Calculated properties

formula & space group & case & theory & result & measured \\
\hline
Sr2PtAu & P4/mmm & - & DFT-PBEsol & E_f -0.68 eV per atom & - \\
BaScCuSe3 & Cmcm & - & vdW-DF2 & harmonic average of the effective mass of holes over crystal directions 0.438 m_0 & - \\
PtClBr3 & Cc & - & vdW-DF3-opt2 & calculated band gap E_g 0.95 eV & - \\
monoclinic silicon monoarsenide & C2/m & at 3 GPa & HSE06+D3(BJ) & calculated band gap E_g 0.73 eV & SiAs (C2/m) at ambient pressure: band gap 1.45 eV (powder, diffuse reflectance) \\
NaAg3Br3I & P4/mmm & - & SG4 & harmonic average of the effective mass of holes over crystal directions 0.399 m_0; arithmetic mean of the Voigt and Reuss shear moduli 10.95 GPa; E_VRH 30.08 GPa; maximum zone-centre phonon frequency ω_max of the modelled cell 202.6 1/cm; Poisson's ratio (Voigt–Reuss–Hill average) 0.373; longitudinal wave velocity of the polycrystalline aggregate 2.998 km s⁻¹ & - \\
ordered Ti0.8Zr0.2 & I4/m & - & DFT-HSE06 & electronic DOS in a window of about ±0.2 eV centered on the Fermi energy 0.851 states/eV per atom; arithmetic mean of the Voigt and Reuss shear moduli 51.06 GPa; E_VRH 132.6 GPa; C11 172.3 GPa; C12 65.98 GPa; C13 90.14 GPa & - \\
Hf2GaN & R3m & at 2.5 GPa & DFT-r2SCAN & basal-plane ρλ 13.52 10⁻¹⁶ Ω m²; ρ_0 × λ (∥ c) 23.38 10⁻¹⁶ Ω m² & - \\
Rb2HgGeSe4 & I-42m & -0.5% biaxial strain in the (100) plane & M06-SX & calculated band gap E_g 2.79 eV & - \\
HfFePt2 & P4/mmm & - & r2SCAN+rVV10 & net spin moment 0.53 μB/atom & - \\
Ga3Al2P4N & R3m & - & DFT-r2SCAN & calculated band gap E_g 0.00 eV & - \\
Al2In2N2PAs & Pmm2 & - & DFT-HSE06 & min. optical phonon freq. at Γ (imag. as negative) 88.99 1/cm & - \\
Sr2PtAl & Amm2 & - & DFT-PBEsol & E_f -0.57 eV per atom & - \\